1. La2 Mg2 O1 Sb2 [I4/mmm]: HSE06 DOS within ~0.4 eV of EF 0.370 states/eV per atom
2. Au2Ag3 intermetallic [I4/mmm], Pt substituting for Ag (next to 4 Ag and 8 Au), sublattice concentration 1/15: HSE06 DOS within ~0.4 eV of EF 0.223 states/eV per atom
3. RuCu3Al8 intermetallic [Pm-3m], Pd substituting for Cu, sublattice concentration 1/6: HSE06 DOS within ~0.4 eV of EF 0.355 states/eV per atom
4. strontium tin phosphide (Sr4SnP) [P4/mmm], neutral vacant P site, 24-atom supercell: PBEsol DOS within ~0.4 eV of EF 0.515 states/eV per atom
5. S2 Si1 Sn1 Y4 [I-4m2]: r²SCAN DOS within ~0.4 eV of EF 0.217 states/eV per atom, Hill-averaged shear modulus GH 48.38 GPa, Hill-averaged Young's modulus 119.0 GPa, mixing enthalpy with respect to I41/amd Y2SiS and I41/amd Y2SnS 18.06 meV per atom, VRH Poisson's ratio 0.229, longitudinal sound speed in the polycrystalline material 5.374 km s⁻¹
6. Ti2TaRu6Al3 intermetallic [P-3m1], neutral Ti on the Al site (site 1 of 2), 36-atom supercell: r²SCAN-L DOS within ~0.4 eV of EF 0.608 states/eV per atom
7. Pt2Ni3Sn4 intermetallic [P3m1]: HISS DOS within ~0.4 eV of EF 0.304 states/eV per atom
8. Sr6IrRh intermetallic [Amm2]: rev-vdW-DF2 DOS within ~0.4 eV of EF 0.600 states/eV per atom
9. Mg4IrPtSn2 [P-6m2]: HISS DOS within ~0.4 eV of EF 0.163 states/eV per atom
10. Sc4SeS3 [Pm-3m], neutral Se vacancy, 32-atom cell: r²SCAN DOS within ~0.4 eV of EF 0.586 states/eV per atom
11. tantalum tungsten boride (Ta3W3B4) [Cm], Cl substituting for B (site 1 of 3), sublattice concentration 1/12: PBEsol DOS within ~0.4 eV of EF 0.390 states/eV per atom
12. HfMn intermetallic [Fd-3m], Ta substituting for Hf, sublattice concentration 1/12: r²SCAN+rVV10 (remark: doubtful: the run may have ended in a false, metastable or unconverged electronic or spin state) DOS within ~0.4 eV of EF 0.972 states/eV per atom, spin polarization P close to the Fermi level -37.57 %, M_tot per cell 25.73 μB, maximum atom-resolved spin moment 3.244 μB
13. Ge3 Pd3 Si1 Zr1 [Pm], neutral vacant Zr site, 32-atom supercell: HSE12 DOS within ~0.4 eV of EF 0.323 states/eV per atom
14. rhombohedral LaCuO3: PBEsol+SOC DOS within ~0.4 eV of EF 0.271 states/eV per atom
15. T2-Ta5B2Si [I4/mcm], neutral B on the Si site, 32-atom supercell: HSE06 DOS within ~0.4 eV of EF 0.294 states/eV per atom
16. Pd2Ni5 intermetallic [R-3m], Co substituting for Ni (site 1 of 3), 20% Co doping: MS-B86bl DOS within ~0.4 eV of EF 1.020 states/eV per atom, spin polarization P close to the Fermi level -62.88 %, M_tot per cell 5.226 μB, maximum atom-resolved spin moment 1.953 μB
17. LaY2Ga6 intermetallic [P-31m]: LDA DOS within ~0.4 eV of EF 0.470 states/eV per atom
18. Fe2AlB2 [P4/mbm]: LDA DOS within ~0.4 eV of EF 0.530 states/eV per atom, spin polarization P close to the Fermi level -20.42 %, maximum atom-resolved spin moment 1.247 μB [observed: Fe2AlB2 (orthorhombic Fe2AlB2 type, Cmmm): ordered moment = 1 μB (powder, for Fe, magnetometry)]
19. Ta4AlC3 MAX phase, Ge substituting for C (site 1 of 2), 16.7% Ge doping: r²SCAN+SOC DOS within ~0.4 eV of EF 0.430 states/eV per atom
20. Sc5Co2Au intermetallic [Fmmm], neutral Au on the Sc site (site 3 of 3), 32-atom supercell: HSE06 DOS within ~0.4 eV of EF 0.599 states/eV per atom
21. C1 N1 S2 Y4 [P-3m1], neutral S on the C site, 32-atom supercell: PBEsol DOS within ~0.4 eV of EF 0.293 states/eV per atom
22. LaCo4B4 [P42/n]: r²SCAN DOS within ~0.4 eV of EF 0.508 states/eV per atom
23. calcium ruthenium iron phosphide (CaRuFeP2) [I-4m2], Te substituting for P, sublattice concentration 1/10: HSE06 DOS within ~0.4 eV of EF 0.237 states/eV per atom
24. Ti5Ga11 [P4mm]: optB88-vdW DOS within ~0.4 eV of EF 0.404 states/eV per atom
25. yttrium palladium arsenide (YPdAs2) [C2/m], neutral interstitial H, 32-atom supercell: HSE06 (remark: doubtful: the cells may differ in a second way, such as a distortion that only some of them made, so their differences needn't come from the stated change) DOS within ~0.4 eV of EF 0.418 states/eV per atom
26. Ba3 O9 Sb2 Y1 [P-3m1], neutral vacant Ba site (site 1 of 2), 30-atom supercell: PBEsol DOS within ~0.4 eV of EF 0.049 states/eV per atom
27. calcium scandium selenide (CaScSe2) [P4/mmm], Na substituting for Ca, sublattice concentration 1/8: PBEsol DOS within ~0.4 eV of EF 0.386 states/eV per atom
28. lanthanum aluminum germanide (LaAlGe) [P63/mmc]: r²SCAN-L DOS within ~0.4 eV of EF 0.432 states/eV per atom
29. Ga1 P3 Se4 Y8 [R-3m], Cl substituting for Se (site 2 of 2), sublattice concentration 1/8: PBEsol DOS within ~0.4 eV of EF 0.337 states/eV per atom
30. Ag3In4Sn intermetallic [P3m1], Pb substituting for Sn, sublattice concentration 1/4: PBEsol+D3 (remark: doubtful: the cells may differ in a second way, such as a distortion that only some of them made, so their differences needn't come from the stated change) DOS within ~0.4 eV of EF 0.384 states/eV per atom
31. strontium ruthenium zinc oxide (Sr2RuZnO6) [I4/m], neutral vacant Zn site, 40-atom supercell: PBEsol DOS within ~0.4 eV of EF 0.444 states/eV per atom, spin polarization P close to the Fermi level 48.19 %, M_tot per cell 5.874 μB, maximum atom-resolved spin moment 0.804 μB
32. P2 S3 Sn1 Y6 [P-1]: r²SCAN DOS within ~0.4 eV of EF 0.290 states/eV per atom